Q: What does MACE-MPA-0 (machine-learned potential) give for TiW2N (P4/nmm)?
A: The enthalpy of formation is -0.70 eV/atom.

Task: estimate the DFT (LDA) result for AlInSe<sub>2</sub> (aluminum indium selenide) (P4/mmm, #123) (1 + 1 superlattice).
Answer: mean atomic volume 21.9 Å^3/atom

Q: What does PET-OMAD-S (machine-learned potential) give for Al<sub>3</sub>SbTe<sub>2</sub> (I4/mmm, #139)?
A: The B<sub>0</sub> is 63 GPa.

Task: estimate the DFT-r2SCAN result for MoWFe<sub>6</sub> intermetallic (C2/m, #12) (2 + 2 superlattice) (remark: doubtful).
Answer: magnetization M 1.60 μB per atom

Q: What does WC give for Ti<sub>4</sub>Fe<sub>2</sub>IrRh intermetallic (P4/mmm, #123) (1 + 1 superlattice)?
A: The magnetization M is 0.17 μB per atom.

Q: What does PET-OMat-S (machine-learned potential) give for LaAlY<sub>2</sub>Ag<sub>4</sub> intermetallic (P4/mmm, #123) (1 + 1 superlattice)?
A: The mean atomic volume is 23.1 Å^3/atom.

Task: estimate the DFT-PBEsol result for magnesium monoxide (Fm-3m, #225).
Answer: mean atomic volume 9.4 Å^3/atom
As measured, it has a volume of 9.44 Å³/atom (diffraction).

Q: What does DFT-PBEsol give for Al<sub>2</sub>PSbSi<sub>2</sub> (Pc, #7) (2 + 2 superlattice)?
A: The direction-averaged hole mass m<sub>h</sub> (harmonic mean) is 0.319 mₑ.

Q: What does DFT-r2SCAN give for AsGa<sub>2</sub>In<sub>2</sub>P<sub>2</sub>Sb (C2, #5) (3 + 3 superlattice)?
A: The mean atomic volume is 25.6 Å^3/atom.

Q: What does PET-OMat-S (machine-learned potential) give for IrGe (iridium germanide) (P6<sub>3</sub>/mmc, #194)?
A: The enthalpy of formation is -0.27 eV/atom.
Experiment gives IrGe (Pnma) a formation enthalpy of -66.2 kJ/mol (by direct synthesis calorimetry).

Q: What does PBEsol+DMFT give for LuCrO4 (I41/amd)?
A: The largest long-lived d-shell local moment in the paramagnetic state is 0.959 Bohr magnetons, the maximum instantaneous local moment of a d shell is 1.819 Bohr magnetons and the effective mass enhancement is 2.037.

Q: What does AM05 give for Ca<sub>2</sub>O<sub>6</sub>SiZr (P4/mmm, #123) (2 + 2 superlattice)?
A: The mean atomic volume is 11.8 Å^3/atom.

Q: What does MACE-MPA-0 (machine-learned potential) give for CoAgCu<sub>4</sub> intermetallic (Amm2, #38) (1 + 1 superlattice)?
A: The Hill shear modulus is 41.54 GPa, the VRH Young's modulus is 112.2 GPa, the Γ-point frequency of the computational cell's topmost phonon branch is 222.6 cm^-1, the ν<sub>H</sub> is 0.350, the longitudinal sound speed in the polycrystalline material is 4.474 km/s and the transverse elastic wave velocity in the polycrystal is 2.147 km/s.

Q: What does WC give for Ca<sub>2</sub>Al<sub>4</sub>SnGe (calcium aluminum tin germanide) (Cmmm, #65)?
A: The density of states within about 0.4 eV of the Fermi energy is 0.433 states/eV per atom.

Task: estimate the DFT (LDA) result for TaCoNiAl intermetallic (F-43m, #216) (1 + 1 superlattice).
Answer: enthalpy of formation -0.48 eV/atom

Q: What does DFT-PBEsol give for Co<sub>2</sub>NbTa<sub>2</sub>Ti<sub>2</sub>W (P-4m2, #115) (1 + 1 superlattice)?
A: The B<sub>0</sub> is 205 GPa.